First-principles data

FeNiB2 [Pmc21] was studied in revPBE (remark: doubtful), where its density of states within about 0.2 eV of the Fermi energy equals 0.219 states/eV per atom.
Within rev-vdW-DF2, MgGeO2 [C2/m] (under an applied pressure of 10 GPa) is found to have an a of 4.217 Å, a unit cell dimension b of 4.145 Å, a c-axis length of 9.989 Å, a ρ of 4.913 g/cm³, an average nearest-neighbour interatomic distance of 2.015 Å and a smallest first-neighbour distance of magnesium of 2.071 Å.
Within PET-OMat-S (machine-learned potential), LaYNb2O8 [P2] (+1.5% biaxial strain in the (100) plane) is found to have an energy relative to the unstrained structure of 4.063 meV per atom and a mean in-plane stress σ_∥ (positive = tensile) of 3.197 GPa.
Within LDA, WSeS [P-6m2] (+2.4% (0001) biaxial strain) is found to have a m_e* of 0.42 m_0.
Cs2ClI [R-3m] was studied in LDA, where its Debye temperature Θ_D from the average sound velocity equals 118.3 K.
Within vdW-DF-C09, Pb3ZrTi2O9 [Pmm2] (+3% biaxial (010) strain at constant perpendicular cell length) (remark: doubtful) is found to have a m_e* of 0.96 m_0.
Within r2SCAN, SnSiO3 [P2/c] is found to have a ΔH_f of -2.28 eV per atom.
tsumoite (BiTe) (+2.4% biaxial (0001) strain at constant perpendicular cell length) was studied in PBE+D3(BJ), where its average nearest-neighbour interatomic distance equals 3.135 Å, its smallest first-neighbour distance of tellurium equals 3.105 Å and its longest Te–X distance (X = first-shell neighbor) equals 3.293 Å.
An atomically thin sheet of C (in-plane ε_xx = ε_yy = +2.4%) was studied in PBE, where its work function φ equals 4.45 eV.
Within PBE+D3(BJ), Mg2PCl [R3m] (remark: doubtful: the gap is so narrow that the bands may be inverted) is found to have a m_e* of 0.19 m_0.
MnNiCl4 [Cmmm] was studied in revPBE, where its maximum atom-resolved spin moment equals 4.200 Bohr magnetons.
Within PET-OMat-S+D3(BJ) (machine-learned potential), Zn5SeTe4 [Imm2] (+1.5% (001) biaxial strain) is found to have a volume per atom of 27.3 Å³/atom.
Within MACE-MPA-0 (machine-learned potential), rock-salt GeSe (+3% biaxial (001) strain at constant perpendicular cell length) is found to have an energy relative to the unstrained structure of 20.12 meV per atom and a mean in-plane stress σ_∥ (positive = tensile) of 4.353 GPa.
Experiment gives MnAu (Pm-3m) a = 3.255 Å (β, CsCl type). B2 MnAu [Pm-3m] was studied in PBE, where its a equals 3.205 Å, its ρ equals 12.71 g/cm³, its average nearest-neighbour interatomic distance equals 2.776 Å, its smallest first-neighbour distance of manganese equals 2.776 Å and its longest Mn–X distance (X = first-shell neighbor) equals 2.776 Å.
Within PET-OMAD-S (machine-learned potential), Co2NiSi6 [Immm] is found to have a volume per atom of 12.6 Å³/atom.
Within PBE, AuCuIn8 [C222] is found to have a volume per atom of 24.9 Å³/atom.
Cu2CdSnO4 [P-3m1] was studied in LDA, where its volume per atom equals 14.0 Å³/atom.
Within LDA, Li2Ta2P3Cl3 [Amm2] is found to have a density of states within about 0.2 eV of the Fermi energy of 0.374 states/eV per atom.
Within r2SCAN, IrNiCuAl3 [Cmcm] (on the lattice of CoNiCuAl3) is found to have a density of states within about 0.4 eV of the Fermi energy of 0.342 states/eV per atom.
Mo3ReS6Se2 [Cm] (-2.25% (100) biaxial strain) was studied in GFN1-xTB (tight binding), where its calculated band gap equals 0.00 eV.
SiGe [Pmma] (+1.2% (100) biaxial strain) was studied in PET-MAD-S 1.6 (machine-learned potential), where its volume per atom equals 21.8 Å³/atom.
Within optB88-vdW, In2GaAl2P5 [Cm] (+2.25% (100) biaxial strain) is found to have a calculated E_g^dir of 1.522 eV.
Experimentally, unstrained TaCo3 (Pm-3m) has a volume of 12.36 Å³/atom (diffraction). L12 TaCo3 [Pm-3m] (-0.75% (110) biaxial strain) was studied in PBEsol, where its volume per atom equals 11.5 Å³/atom.
H2CdO2 [Cm] (+2% uniaxial strain along [100]) was studied in HSE06@PBE, where its calculated E_g^dir equals 3.306 eV.